compound	space group	case	lab value	functional	result
hexagonal YPd2Mg3	No. 191	-	-	PBEsol	formation energy -0.51 eV per atom
hexagonal KNbS2	No. 187	-	KNbS2 (P63/mmc): volume = 19.65 Å³/atom (diffraction)	r2SCANh+SOC	volume 20.0 Å³ per atom
tetragonal SrMnZnP	No. 129	-	-	AM05	density of states within about 0.2 eV of the Fermi level 0.567 states/eV per atom; spin polarisation near the Fermi level -15.26 %; largest spin moment on one atom 1.462 μB
monoclinic Hf2ZrO	No. 9	biaxially strained by +1% in the (001) plane	-	r2SCAN+D3(BJ)	volume 17.4 Å³ per atom